DFT results

[PBE+U] Cs2Ni3PbF12 (R-3m): lattice parameter along the a axis = 7.465 Å, lattice parameter c = 19.22 Å
[PBE+D3(BJ)] InS (C2/m), (001) plane strained biaxially by -0.5%: frequency of the lowest Γ-point optical mode (negative values denote imaginary frequencies) = 54.68 cm⁻¹
[HSE06@PBE] MgZnCl4 (P2/m), in the unit cell of MgCdCl4: calculated smallest direct gap = 5.261 eV
[DFT (PBE)] Ba2CaWS6 (I4/m), (001) plane strained biaxially by -2%: average volume per atom = 25 Å³ per atom
[r2SCAN meta-GGA] ScTaO4 (P-4m2), under an applied pressure of 4.5 GPa: average volume per atom = 10 Å³ per atom
[DFT (PBE)] PdPt3Ge4 (Pm), in the unit cell of Ni3PdGe4: density of states N(E) averaged over approximately EF ± 0.2 eV = 0.239 states/eV per atom
[MACE-MPA-0 (machine-learned potential)] Cr2WVN4 (P3m1): ΔHf = -0.6 eV/atom
[DFT (PBE)] GeBi2Se2Te2 (I-4m2), under an applied pressure of 8 GPa: average volume per atom = 28 Å³ per atom
[DFT (PBEsol)] Mn2CoNi (Pmmm), +0.75% biaxial strain in the (100) plane: density of states N(E) averaged over approximately EF ± 0.4 eV = 1.323 states/eV per atom, spin polarization near EF = -8.49 %, largest on-site spin moment = 2.574 μ_B
[DFT (PBE)] VSe2, sheet: mean in-plane stiffness (2D Young's modulus) = 75.45 N/m, largest on-site spin moment = 0.933 μ_B
[DFT-LDA] W4CoAg (R-3m): density of states N(E) averaged over approximately EF ± 0.2 eV = 1.026 states/eV per atom, largest on-site spin moment = 0.000 μ_B
[PBEsol+D3(BJ)] Si2N2O (Cmc21), (001) plane strained biaxially by -2.4%: hole effective mass (harmonic mean over directions) = 1.776 mₑ, energy relative to the unstrained structure = 10.99 meV per atom, average in-plane stress (σxx + σyy)/2 (tensile > 0) = -6.198 GPa
[rSCAN] WMoSe6 (P4mm) (remark: doubtful): density of states N(E) averaged over approximately EF ± 0.2 eV = 0.301 states/eV per atom
[DFT (PBE)] K2MnPI (Ima2), (100) plane strained biaxially by +3% (remark: not the ground state): total magnetic moment per atom = 1.0 μ_B/atom
[r2SCAN meta-GGA] SnSe2 (Fd-3m), on the lattice of SnS2 (remark: doubtful): density of states N(E) averaged over approximately EF ± 0.4 eV = 0.128 states/eV per atom
[PET-MAD-S 1.6 (machine-learned potential)] InAlAsSb (Pmm2), (001) plane strained biaxially by -0.5% (remark: without LO-TO splitting): highest-frequency Γ mode without LO–TO splitting = 329 cm⁻¹
[DFT (PBE)] SrPbTi2O6 (Amm2), (001) plane strained biaxially by -2% (remark: doubtful): electron effective mass = 0.82 mₑ
[PBE0@PBE] rhombohedral BN: calculated band gap = 6.1 eV [experiment: optical gap = 5.95 eV (3-layer polytype, 8 K, micro-photoluminescence)]
[HSE06 hybrid DFT] Zr3Hf3N8 (Imm2): calculated band gap = 1.7 eV
[r²SCAN+rVV10] BAs (P63/mmc), (0001) plane strained biaxially by +1%: frequency of the lowest Γ-point optical mode (negative values denote imaginary frequencies) = 27.57 cm⁻¹
[DFT (PBEsol)] TaW2MoS8 (Pmm2) (remark: doubtful: it includes the strain energy of another functional's geometry): ΔHf = -1.0 eV/atom
[DFT (PBE)] PtPd2NiGe4 (Pm): density of states N(E) averaged over approximately EF ± 0.2 eV = 0.323 states/eV per atom
[DFT (PBEsol)] Ga2AlN3 (P63mc): calculated band gap = 2.5 eV [experiment: Ga2AlN3 (alloy, P63mc): band gap = 4.09 eV (film, photoluminescence peak)]
[HSE06 hybrid DFT] Hg3Mg3SeTe5 (P3m1): calculated smallest direct gap = 0.959 eV